{"compound": "monoclinic Ta₄Mo₃", "space_group": "C2/m", "system": "(001) in-plane biaxial strain of -0.5%", "method": "MACE-MPA-0 (machine-learned potential)", "average volume per atom [Å³ per atom]": 16.9}
{"compound": "WSn2S2Se4", "space_group": "P3m1", "system": "at 3 GPa", "method": "r²SCAN+rVV10", "average volume per atom [Å³ per atom]": 21.8}
{"compound": "rhombohedral Mg₂FeCu₃", "space_group": "R-3m", "method": "EAM (force field)", "remark": "not the ground state", "average volume per atom [Å³ per atom]": 15.3}
{"compound": "γ-magnesium hydride", "space_group": "Pbcn", "method": "PBEsol", "average volume per atom [Å³ per atom]": 9.8, "experiment": "MgH2 (P42/mnm): volume 10.27 Å³/atom (diffraction)"}
{"compound": "monoclinic silver carbonate", "space_group": "P2₁/m", "system": "uniaxial strain ε = +0.75% along [100]", "method": "BEEF-vdW", "average volume per atom [Å³ per atom]": 14.1, "experiment": "unstrained Ag2CO3 (P21/m): volume 12.57 Å³/atom (diffraction)"}
{"compound": "hexagonal Hf₃Zr₃PdSb₂", "space_group": "P-62m", "system": "(0001) in-plane biaxial strain of +4.5%", "method": "r2SCAN", "average volume per atom [Å³ per atom]": 22.6}
{"compound": "ZnScAlSeTe3", "space_group": "P1", "method": "MACE-MPA-0 (machine-learned potential)", "average volume per atom [Å³ per atom]": 31.9}
{"compound": "L21-TiNi₂Al", "method": "r2SCAN", "average volume per atom [Å³ per atom]": 12.5}
{"compound": "triclinic C₁₆H₁₄IN₃O₂", "space_group": "P1", "method": "r²SCAN+rVV10", "average volume per atom [Å³ per atom]": 10.2, "experiment": "volume 10.90 Å³/atom (293 K, diffraction)"}
{"compound": "rhombohedral Nb₃Mo₃PbGe", "space_group": "R3", "method": "PET-OMat-S (machine-learned potential)", "average volume per atom [Å³ per atom]": 17.3}
{"compound": "monoclinic Cd₃Zn₂Se₃Te₂", "space_group": "Cm", "system": "uniaxial strain ε = -1.5% along [100]", "method": "PET-OMat-S (machine-learned potential)", "average volume per atom [Å³ per atom]": 29.5}
{"compound": "monoclinic PbSn₅S₆", "space_group": "C2/m", "method": "PET-OMAD-S (machine-learned potential)", "average volume per atom [Å³ per atom]": 24.0}
{"compound": "orthorhombic Co₇AgCuSn₃", "space_group": "Imm2", "method": "HSE06", "average volume per atom [Å³ per atom]": 15.0}
{"compound": "rhombohedral YZrTiNi₉", "space_group": "R3m", "method": "r²SCAN+SOC", "average volume per atom [Å³ per atom]": 13.0}
{"compound": "monoclinic GeSi₇", "space_group": "Cm", "system": "(010) in-plane biaxial strain of +1.6%", "method": "r2SCAN", "average volume per atom [Å³ per atom]": 20.9}
{"compound": "triclinic Sc₂Al₃SiGe", "space_group": "P-1", "method": "PBEsol", "average volume per atom [Å³ per atom]": 17.0}